{"formula": "GaIn2N2Sb", "sg": "P3m1, No. 156", "xc": "SevenNet-l3i5 (machine-learned potential)", "remark": "without LO-TO splitting", "highest optical phonon frequency at Γ [cm^-1]": 471}
{"formula": "GeSi2O6", "sg": "C2, No. 5", "case": "uniaxially strained by +1% along [001]", "xc": "rigid-ion Morse (force field)", "remark": "without LO-TO splitting", "highest optical phonon frequency at Γ [cm^-1]": 1051}
{"formula": "MoW2N3", "sg": "P-6m2, No. 187", "xc": "DFT (PBE)", "remark": "without LO-TO splitting", "highest optical phonon frequency at Γ [cm^-1]": 489}
{"formula": "rock-salt hafnium mononitride", "xc": "MS2", "remark": "without LO-TO splitting", "highest optical phonon frequency at Γ [cm^-1]": 517}
{"formula": "Sn2NiCuAg4", "sg": "Pm, No. 6", "xc": "PET-OMat-S (machine-learned potential)", "remark": "without LO-TO splitting", "highest optical phonon frequency at Γ [cm^-1]": 173}
{"formula": "RuIn", "sg": "Pm-3m, No. 221", "xc": "PET-OMat-S (machine-learned potential)", "remark": "without LO-TO splitting", "highest optical phonon frequency at Γ [cm^-1]": 189}
{"formula": "Nb2ScLaO8", "sg": "C2, No. 5", "xc": "SevenNet-l3i5 (machine-learned potential)", "remark": "without LO-TO splitting", "highest optical phonon frequency at Γ [cm^-1]": 773}
{"formula": "ScYAl2N4", "sg": "Pm", "xc": "PET-MAD-S 1.6 (machine-learned potential)", "remark": "without LO-TO splitting", "highest optical phonon frequency at Γ [cm^-1]": 735}
{"formula": "WS2 (tungsten disulphide)", "sg": "P63/mmc, No. 194", "case": "ε_biax = +3.6% in the (0001) plane", "experiment": "unstrained WS2 (P63/mmc): highest zone-centre phonon 438.3 cm⁻¹ (powder, 300 K, infrared reflectance)", "xc": "PET-OMat-S+D3(BJ) (machine-learned potential)", "remark": "without LO-TO splitting", "highest optical phonon frequency at Γ [cm^-1]": 422}
{"formula": "Pd2Co5Pt", "sg": "P3m1, No. 156", "xc": "EAM (force field)", "remark": "without LO-TO splitting", "highest optical phonon frequency at Γ [cm^-1]": 313}
{"formula": "GaAlP2", "sg": "P-4m2, No. 115", "case": "uniaxially strained by -1.5% along [110]", "xc": "DFT-LDA", "remark": "without LO-TO splitting", "highest optical phonon frequency at Γ [cm^-1]": 450}
{"formula": "4H-silicon carbide", "sg": "P63mc, No. 186", "case": "uniaxially strained by +2.4% along [1-100]", "experiment": "unstrained SiC (3-layer polytype, F-43m): highest zone-centre phonon 795 cm⁻¹ (Raman)", "xc": "DFT (r2SCAN)", "remark": "without LO-TO splitting", "highest optical phonon frequency at Γ [cm^-1]": 919}
{"formula": "Ga2InAs3", "sg": "I-4m2, No. 119", "xc": "GFN1-xTB (tight binding)", "remark": "without LO-TO splitting", "highest optical phonon frequency at Γ [cm^-1]": 236}
{"formula": "Zn5PbS2Se4", "sg": "Cm, No. 8", "xc": "MACE-MPA-0 (machine-learned potential)", "remark": "without LO-TO splitting", "highest optical phonon frequency at Γ [cm^-1]": 279}
{"formula": "PdCs2As2", "sg": "Cmcm, No. 63", "xc": "DFT (r2SCAN)", "remark": "without LO-TO splitting", "highest optical phonon frequency at Γ [cm^-1]": 289}
{"formula": "beta-lutetium pyrosilicate", "case": "uniaxially strained by -1.2% along [100]", "xc": "DFT (PBEsol)", "remark": "without LO-TO splitting", "highest optical phonon frequency at Γ [cm^-1]": 1107}